Simulation summary

Experimentally, C14H8N2Se3 (Pca21) at ambient pressure has a volume of 12.67 Å³/atom (296 K, diffraction). C14H8N2Se3 (Pca21) (at 8 GPa) was studied in PET-OMat-S+D3(BJ) (machine-learned potential), where its average volume per atom equals 9 Å³ per atom.
Within PBEsol, In2Au3PdCa2 (P3m1, trigonal) (+2% equibiaxial strain in (0001)) is found to have an average volume per atom of 22 Å³ per atom.
tricalcium dinitride (P-3m1, trigonal) was studied in r2SCAN+D3(BJ)-ATM, where its average volume per atom equals 17 Å³ per atom.
Within r2SCAN, Ni4MoHf5 (P4/mmm, tetragonal) is found to have an average volume per atom of 16 Å³ per atom.
Within MACE-MPA-0 (machine-learned potential), TlCuNa2F6 (Fm-3m, cubic) is found to have an average volume per atom of 16 Å³ per atom.
MnFe5Ni6 (Cmmm) was studied in r2SCAN, where its average volume per atom equals 11 Å³ per atom.
YbCs2BrCl3 (Cmcm, orthorhombic) was studied in HSE06, where its average volume per atom equals 37 Å³ per atom.
Cu7Pb (Fm-3m) was studied in GFN1-xTB (tight binding), where its average volume per atom equals 16 Å³ per atom.
Within HSE03, MoTa3C4 (R-3m, rhombohedral) is found to have an average volume per atom of 11 Å³ per atom.
Within PBEsol, tristrontium tungstate (C2/m, monoclinic) (-1% equibiaxial strain in (010)) is found to have an average volume per atom of 15 Å³ per atom.
CoRu7 (Fm-3m, cubic) (-0.8% equibiaxial strain in (001)) was studied in HSE06, where its average volume per atom equals 13 Å³ per atom.
Al3Cu3Ru4 (Cm, monoclinic) (+0.8% equibiaxial strain in (001)) was studied in r2SCAN, where its average volume per atom equals 13 Å³ per atom.
Zn4C (Pm-3m, cubic) was studied in vdW-DF2, where its average volume per atom equals 17 Å³ per atom.
Within SevenNet-0 (machine-learned potential), Cu4Mg2SiGeS6Se2 (Cm, monoclinic) (pressurized to 5 GPa) is found to have an average volume per atom of 19 Å³ per atom.
FeSi-type ZrSb was studied in TM, where its average volume per atom equals 22 Å³ per atom.
Within r2SCAN, InAlAg2STe3 (P1, triclinic) is found to have an average volume per atom of 30 Å³ per atom.
Within r2SCAN, Cu2CaSiS3Se (Cm) is found to have an average volume per atom of 20 Å³ per atom.
Li2Se2BiPS2 (Pm, monoclinic) was studied in PBEsol, where its average volume per atom equals 22 Å³ per atom.
NaLi2AcP2 (P-3m1) (-1.6% uniaxial strain along [0001]) was studied in HSE06, where its average volume per atom equals 20 Å³ per atom.
Within HSE06, tantalum heminitride (P-31m, trigonal) (under uniaxial strain of -1.2% in the [1-100] direction) is found to have an average volume per atom of 13 Å³ per atom.
AuLa3N3 (P4/mmm, tetragonal) (under uniaxial strain of +2.25% in the [100] direction) was studied in SOGGA, where its average volume per atom equals 18 Å³ per atom.
TiAg2Ba2Se4S (Cm, monoclinic) was studied in PET-OMAD-S (machine-learned potential), where its average volume per atom equals 24 Å³ per atom.
Within PBEsol, Al2InAg3Se6 (I-4, tetragonal) is found to have an average volume per atom of 25 Å³ per atom.
Within PET-OMat-S (machine-learned potential), CuNiCo5 (I4mm, tetragonal) is found to have an average volume per atom of 11 Å³ per atom.
In the lab, RhAs (Pnma) shows a volume of 15.09 Å³/atom (diffraction). cherepanovite (rhodium monoarsenide) was studied in PET-OMAD-S (machine-learned potential), where its average volume per atom equals 15 Å³ per atom.
Within LDA, SnRb2H5F (I4mm, tetragonal) is found to have an average volume per atom of 16 Å³ per atom.
Within PBEsol, VNb8 (I4/mmm, tetragonal) (under uniaxial strain of -1.6% in the [001] direction) is found to have an average volume per atom of 17 Å³ per atom.
AlGa5Ba5 (P-6m2, hexagonal) was studied in PET-OMAD-S (machine-learned potential), where its average volume per atom equals 30 Å³ per atom.
ordered Ge0.875Si0.125 (P-43m, cubic) was studied in LDA, where its average volume per atom equals 22 Å³ per atom.
Zr2Mn3Sb4 (P2/m) was studied in PBE, where its average volume per atom equals 21 Å³ per atom.
AlFeMnW (F-43m, cubic) was studied in r2SCAN, where its average volume per atom equals 12 Å³ per atom.
Within PET-OMat-S (machine-learned potential), Sn2Pb2HgTe5 (Cm) is found to have an average volume per atom of 33 Å³ per atom.